Q: What does r2SCAN+D3(BJ)-ATM give for a (110) film of InAs (about 13 Å thick, with P for the outermost As)?
A: The ionisation energy is 5.22 eV.

Q: What does DFT-PBE give for SnCdPSb (R3m, No. 160)?
A: The cell parameter a is 4.432 Å and the c is 21.93 Å.

Q: What does DFT-r2SCAN give for a neutral H interstitial in W2B (I4/mcm) (24-atom cell, B-rich)?
A: The formation energy E_f is 0.86 eV.

Q: What does DFT-r2SCAN give for a neutral Ga-on-P antisite in zinc-blende GaP (F-43m) (32-atom cell, P-rich)?
A: The formation energy E_f is 4.07 eV.

Task: estimate the WC result for the (100) surface plane of NiPtSi2 (Pmn2_1, No. 31) (d_slab = 10.6 Å).
Answer: E_surf 1.96 J m⁻²

Q: What does DFT-PBEsol give for the (110) surface plane of Ni2Si (Fm-3m, No. 225) (d_slab = 5.6 Å)?
A: The work function is 4.79 eV.
Experimentally, Ni2Si (Pnma) has a work function of 4.94 eV.

Q: What does DFT (LDA) give for AlIn2As2Sb (Imm2, No. 44)?
A: The V/N is 27.7 Å³ per atom.

Task: estimate the DFT-PBE result for the point defect C(N)^0 in NbTaCN (P3m1, No. 156) (36-site supercell, all Δμ = 0 relative to the elemental phases).
Answer: formation energy E_f 2.07 eV

Q: What does DFT-PBEsol give for the (010) surface plane of MoWO5 (Amm2, No. 38) (d_slab = 9.3 Å)?
A: The mean density of states in a window of roughly ±0.2 eV centred on E_F is 0.313 states/eV per atom.

Task: estimate the SevenNet-0 (machine-learned potential) result for cubic Rb2GeF6 (Fm-3m, No. 225).
Answer: E_form -2.74 eV atom⁻¹

Task: estimate the DFT (LDA) result for the (11-20) surface plane of CuAl (R-3m, No. 166) (d_slab = 6.9 Å).
Answer: mean density of states in a window of roughly ±0.2 eV centred on E_F 0.379 states/eV per atom

Task: estimate the DFT-PBEsol result for a (100) slab of Sn (ca. 12 Å thick) (remark: doubtful: the k-mesh, or the interpolation on it, may be too coarse).
Answer: mean density of states in a window of roughly ±0.2 eV centred on E_F 0.456 states/eV per atom

Q: What does DFT-PBE give for the (001) surface plane of Al3Cu2 (Immm, No. 71) (d_slab = 20.8 Å) (remark: doubtful: it includes the strain energy of another functional's geometry)?
A: The E_surf is 0.80 J m⁻².

Q: What does DFT-PBEsol give for the point defect Cl(S) (site 3 of 3) in ordered MgS0.75Te0.25 (P3m1, No. 156) (16.7% Cl doping)?
A: The cell parameter a is 4.164 Å, the c is 13.75 Å, the mean distance between the dopant and its 4 nearest neighbours is 2.768 Å and the atomic volume change ΔΩ/Ω_0 is 3.686 %.

Task: estimate the r2SCAN+rVV10 result for the point defect Ga(Ge) (next to 3 Ge and 1 Si) in ordered Ge2.5Si0.5C (P3m1, No. 156) (on 1 of 20 sublattice sites) (remark: doubtful: it includes the strain energy of another functional's geometry).
Answer: substitutional energy -0.26 eV

Q: What does DFT-PBE give for the (100) surface of Si5C (I-4m2) (7.1 Å film, hydrogen-capped)?
A: The electron affinity χ is 3.81 eV.

Task: estimate the HSE06@PBE result for β-MgCl2 (P-3m1, No. 164).
Answer: calculated minimum vertical band gap 6.944 eV
Measurements on MgCl2 (R-3m) find a band gap of 9.2 eV.

Q: What does PET-OMat-S (machine-learned potential) give for MnNa2K4Cl8 (I4/mmm, No. 139)?
A: The maximum phonon frequency at Γ (simulation cell) is 195.8 cm^-1 and the enthalpy of mixing ΔH_mix from the Fm-3m end members Na6MnCl8 and K6MnCl8 is 29.09 meV/atom.

Task: estimate the PET-OMat-S+D3(BJ) (machine-learned potential) result for the point defect v(In)^0 (site 1 of 2) in ordered In0.5Ga0.25Al0.25N (P3m1, No. 156) (32-site supercell, all Δμ = 0 relative to the elemental phases).
Answer: formation energy E_f 6.15 eV

Task: estimate the HSE06@PBE result for a (100) film of ZrO2 (about 9 Å thick).
Answer: calculated bandgap 4.89 eV

Q: What does PET-MAD-S 1.6 (machine-learned potential) give for N substituting for C (site 3 of 3) in NbTi3C4 (Pmmm) (1 in 16)?
A: The substitutional energy is -1.82 eV.

Task: estimate the GFN1-xTB (tight binding) result for the point defect S(Se) (next to 3 Nb) in MoNbSe4 (P-6m2, No. 187) (on 1 of 16 sublattice sites) (remark: doubtful: it relaxed to a cell whose proportions differ from the given one's by over 8%).
Answer: mean density of states in a window of roughly ±0.4 eV centred on E_F 0.562 states/eV per atom

Q: What does PBE+D3(BJ) give for the (0001) surface plane of rhombohedral Bi (d_slab = 15.5 Å) (remark: doubtful)?
A: The mean density of states in a window of roughly ±0.2 eV centred on E_F is 0.136 states/eV per atom.

Q: What does DFT (LDA) give for the point defect v(Si)^0 (next to 4 C) in GeSi3C3Sn (P3m1, No. 156) (32 atoms per supercell)?
A: The mean density of states in a window of roughly ±0.4 eV centred on E_F is 0.165 states/eV per atom.

Q: What does DFT (LDA) give for the (001) surface plane of GeSiN2O (P2_1, No. 4) (d_slab = 9.6 Å) (remark: doubtful: it includes the strain energy of another functional's geometry)?
A: The E_surf is 1.71 J m⁻².

Q: What does SevenNet-l3i5 (machine-learned potential) give for ordered Sn0.375Ge0.625 (P-43m, No. 215)?
A: The V/N is 27.6 Å³ per atom.

Task: estimate the DFT-PBE result for ordered Ta0.75Nb0.25N (Pm, No. 6).
Answer: bulk modulus B 219 GPa

Q: What does PBE+D3(BJ) give for a 2D sheet of epsilon-InSe (1 layer thick)?
A: The calculated minimum vertical band gap is 1.752 eV.
As measured, InSe (P-6m2) has an optical gap of 1.9 eV (film, 2 layers, 300 K, photoluminescence).

Q: What does DFT-PBE give for the point defect N(Ge) in Si4GeC3 (P-43m, No. 215) (on 1 of 4 sublattice sites)?
A: The mean density of states in a window of roughly ±0.4 eV centred on E_F is 0.050 states/eV per atom.

Q: What does DFT-HSE06 give for a 2D sheet of CrCl3?
A: The maximum spin magnetic moment on a single atom is 2.989 μB.

Q: What does DFT-PBEsol give for the point defect v(C)^0 in 2H-SiC (48 atoms per supercell)?
A: The maximum spin magnetic moment on a single atom is 0.095 μB.

Q: What does DFT-PBEsol give for the (11-20) surface plane of InAuTe2 (P3m1, No. 156) (d_slab = 6.8 Å)?
A: The ionisation energy is 5.09 eV.